TM gives HfCoNiSi3 [R3m] (+0.5% biaxial strain in the (0001) plane) a calculated electronic band gap of 0.00 eV. r²SCAN+D3(BJ)-ATM gives LaZnHfAs3 [P21/m, No. 11] a calculated electronic band gap of 0.00 eV. vdW-DF3-opt2 predicts that lanthanum scandium oxide [P63/mmc, No. 194] has a calculated electronic band gap of 3.23 eV. When LaScO3 (Pnma) is measured, the band gap is 6.0 eV (onset of optical conductivity). r²SCANh predicts that Pb2Sn3HgSe6 [Cm, No. 8] has a calculated electronic band gap of 0.89 eV. GW (G0W0@r²SCAN) predicts that ordered Ga0.5Al0.5N [P-4m2, No. 115] (under biaxial strain of +1.6% in the (001) plane, other dimensions fixed) (remark: doubtful: the differences between the cells may be largely numerical noise or rounding) has a calculated electronic band gap of 4.09 eV. HSE06 gives CsRbAg2Te2 [P-3m1, No. 164] (in the CsKAg2Te2 lattice) a calculated electronic band gap of 1.41 eV. sX-LDA predicts that Ga4P2AsSb [P-4m2] (on the lattice of In4P2AsSb) has a calculated electronic band gap of 0.00 eV. r²SCAN+D3(BJ) predicts that LuAlTa2O8 [Imm2] has a calculated electronic band gap of 3.39 eV. r²SCAN gives NH4At [Imm2] (+2% biaxial strain in the (001) plane, other dimensions held) a calculated electronic band gap of 3.38 eV. optB88-vdW predicts that IrAgCu2Al4 [P3m1, No. 156] has a calculated electronic band gap of 0.00 eV. HSE06 predicts that ordered Si0.5Ge0.5 [I213, No. 199] (in the SiSn lattice) has a calculated electronic band gap of 0.00 eV. Experiment gives Si0.5Ge0.5 (alloy, amorphous) an optical gap of 1.43 eV (film, hydrogenated a-Si,Ge:H, about 50 at.% Ge, magnetron sputtered, Tauc plot). HISS gives WPtRh [P4/nmm] a calculated electronic band gap of 0.00 eV. MGGAC gives In2Al5P3As4 [R3m, No. 160] (under uniaxial strain of -3% in the [0001] direction) a calculated electronic band gap of 2.02 eV. DD-r²SCANH gives SiC2N4 [Pn-3m, No. 224] (remark: doubtful: the step to a band edge, which was taken from another method's bands, may not hold here) a calculated electronic band gap of 7.49 eV. HSE06 predicts that ScAlB4 [Pmmm, No. 47] has a calculated electronic band gap of 0.00 eV. DD-r²SCANH gives InSnIBr2 [C2/m] a calculated electronic band gap of 2.72 eV. r²SCAN+rVV10 predicts that gallium monosulfide [R-3m, No. 166] has a calculated electronic band gap of 2.00 eV. When GaS (3-layer polytype, R-3m) is measured, the band gap is 2.55 eV (film, room-temperature photoluminescence). HSE03 gives LuTaO4 [P2/c] a calculated electronic band gap of 5.81 eV. r²SCAN gives nickel orthogermanate [Fd-3m, No. 227] (biaxial ε∥ = +2%, (001) plane) a calculated electronic band gap of 2.09 eV. HSE06 predicts that Cs2HgGeSe4 [I-42m, No. 121] (uniaxial [110] strain of -3.6%, laterally clamped) has a calculated electronic band gap of 2.51 eV. r²SCAN+D3(BJ) predicts that Cu2VTeS3 [Cm, No. 8] (under biaxial strain of +1.5% in the (001) plane, other dimensions fixed) has a calculated electronic band gap of 0.00 eV. r²SCAN gives HgCu [P-6m2, No. 187] a calculated electronic band gap of 0.00 eV. r²SCANh predicts that PbClI [P3m1] (on the lattice of CaClI) has a calculated electronic band gap of 3.48 eV. HSE06 predicts that Ba4Bi2O [I4mm, No. 107] (in the Sr4Bi2O lattice) has a calculated electronic band gap of 0.73 eV.